tetragonal BiOBr (P4/nmm) was studied in r2SCAN+D4, where its mean atomic volume equals 21 Å3/atom. In the lab, it shows a volume of 20.64 Å³/atom (diffraction).
Within PBE+D3(BJ), ReWSe4 (Cm, no. 8) is found to have a mean atomic volume of 20 Å3/atom.
Sn2S3Se (C2/m, no. 12) was studied in r2SCAN+D3(BJ), where its mean atomic volume equals 24 Å3/atom.
Within GGA-PBEsol, Mg2InSn (Cmmm) is found to have a mean atomic volume of 23 Å3/atom.
perovskite MnCaO3 (Pnma, no. 62) was studied in SevenNet-l3i5 (machine-learned potential) (remark: not the ground state), where its mean atomic volume equals 11 Å3/atom.
Ga4InAlAs6 (Cm, no. 8) was studied in GGA-PBEsol, where its mean atomic volume equals 24 Å3/atom.
α-cristobalite-like CO2 (P4_12_12, no. 92) was studied in DFT-LDA, where its mean atomic volume equals 7 Å3/atom. Measurements on CO2 (Pa-3) find a volume of 14.82 Å³/atom (150 K, diffraction).
Ge3Sn2SiN8 (Pm, no. 6) was studied in r²SCAN, where its mean atomic volume equals 13 Å3/atom.